DFT results

[mTASK] ordered MoSe₀.₅S₁.₅ [No. 6]: calculated direct band gap = 1.918 eV
[GGA-PBEsol] ordered In₀.₆Al₀.₄P₀.₄As₀.₆ [No. 44], neutral As interstitial (Asᵢ), 30-atom cell, from the pure elements: defect formation energy = 2.65 eV
[r²SCAN] BaGePbSr [No. 5]: cell volume per atom = 35.3 A^3/atom
[GGA-PBEsol] O₄TiV [No. 11]: calculated widest gap in the density of states around EF = 2.413 eV, calculated energy separation between the highest filled and lowest empty states = 0.158 eV
[GGA-PBEsol] GeS₂ (germanium disulfide) [No. 43], vanadium dopant on a Ge site (site 1 of 2), 1 in 12: M_tot per cell = 1 μ_B, highest spin magnetic moment among all atomic sites = 0.782 μ_B
[r²SCAN] delafossite silver aluminate [No. 166], Zn dopant on an Ag site (Zn_Ag), 1 in 7: substitution energy E_sub = 0.16 eV
[r²SCAN] ordered LaIn₀.₅Ga₀.₅O₃ [No. 12]: conduction-band effective mass = 0.45 m0
[sX-LDA] AsCoO₄ [No. 12]: calculated bandgap energy = 5.14 eV
[HISS] FeCoSi [P-62m], (10-10) surface, 10.1 Å film (remark: doubtful: it includes the strain energy of another functional's geometry): surface energy = 2.07 J m-2
[optB88-vdW] Al₆Ge₅ [No. 167], Au dopant on a Ge site (Au_Ge) (6-fold site), 1 in 20: calculated energy separation between the highest filled and lowest empty states = 0.000 eV
[TM] L12 Pt₃Ti, Be dopant on a Pt site (Be_Pt), 1 in 24 (remark: doubtful: it includes the strain energy of another functional's geometry): substitution energy E_sub = 1.21 eV
[rVV10] Br₂SeSr₂ [No. 166]: cell volume per atom = 34.2 A^3/atom
[GGA-PBEsol] (010)-oriented Ba₂Br₂HgO₂ surface [No. 12], 6.4 Å film: electron affinity χ = 1.94 eV
[HSE] K3VO4 [I-42m]: cell volume per atom = 20.3 A^3/atom [observed: volume = 17.82 Å³/atom (diffraction)]
[GGA-PBEsol] TiPdNi2Ge2 [P4mm], As substituting for Ge (next to 4 Ni, 4 Pd and 1 Ti), 1 in 8: substitution energy E_sub = -0.24 eV
[DFT-LDA] rock-salt ZrN [Fm-3m], neutral Zr vacancy, 32-atom cell: average DOS within approximately ±0.4 eV of the Fermi level = 0.324 states/eV per atom
[EAM (force field)] (100)-oriented Ag₅Au₃ surface [No. 119], 4.1 Å film: surface energy = 1.02 J m-2
[r²SCAN] (100)-oriented AuNi₂Zn surface [No. 119], 3.7 Å film: vacuum work function = 4.68 eV
[HSEsol] AsClSe, neutral vacant Cl site (Va_Cl) in a sheet, 36-atom cell (remark: doubtful): valence band maximum below the vacuum level = 5.53 eV
[r²SCAN+D3(BJ)] (11-20)-oriented HInKSb surface [No. 160], 11.3 Å film: surface energy = 0.49 J m-2
[r²SCAN+SOC] YAu [Cmcm]: average DOS within approximately ±0.2 eV of the Fermi level = 0.658 states/eV per atom, mean Fermi velocity ⟨vF⟩ = 3.545 10⁵ m/s
[HSE] AlGa₅P₆ [No. 25], neutral vacant P site (Va_P) (site 3 of 4), 24-atom cell: calculated energy separation between the highest filled and lowest empty states = 0.000 eV
[GGA-PBEsol] In₂SnTi₅ [No. 139], neutral vacant Sn site (Va_Sn), 40-atom cell: average DOS within approximately ±0.4 eV of the Fermi level = 1.102 states/eV per atom
[HSE03] BiSe₅Y₆ [No. 12]: average DOS within approximately ±0.4 eV of the Fermi level = 0.419 states/eV per atom